Calculated properties

According to PBEsol, RbO$_{3}$Br (R3m) has a volume of 17.8 Å³/atom.
According to PBE0@PBE, Cd$_{2}$SeTe (R3m) has a calculated smallest direct gap of 1.604 eV.
According to PBEsol, Na3ScIn2S6 (C2/m) has a density of 3.626 g/cm³, a mean distance to the nearest neighbour of 2.669 Å, a lattice constant a of 6.545 Å, a lattice constant b of 11.34 Å, a lattice constant c of 6.966 Å and a β of the conventional cell of 108.3 °.
According to PBE, rock-salt ScS has a volume of 17.8 Å³/atom. Experimentally, it has a volume of 17.23 Å³/atom (diffraction).
According to PBEsol, Ba$_{2}$N (R$\bar{3}$m) has a lattice constant a of 3.928 Å, a lattice constant c of 22.44 Å, a density of 4.797 g/cm³, a mean distance to the nearest neighbour of 2.706 Å, a shortest distance from Ba to its first shell of neighbours of 2.706 Å and a longest distance from Ba to its first shell of neighbours of 2.706 Å. In the lab, Ba2N (R-3m) shows a = 4.029, c = 22.425 Å (293 K).
According to PBEsol, α-Zr (P6$_{3}$/mmc) (uniaxial strain ε = -1.2% along [11$\bar{2}$0]) (remark: doubtful: the k-mesh, or the interpolation on it, may be too coarse) has an electron-phonon coupling constant λ of 0.749. Experiment gives Zr (hcp, P63/mmc) an electron–phonon coupling constant of 0.41 (by McMillan's formula, Coulomb pseudopotential taken as 0.13).
According to PBE, GaBNP (P3m1) (+3% equibiaxial strain in (0001)) has an electron effective mass of 0.23 m_e.
At the PBEsol level, Hf$_{2}$MoTiN$_{4}$ (I4/mmm) (cell parameters taken from Hf$_{2}$ZrTiN$_{4}$) shows a calculated band gap of 0.00 eV.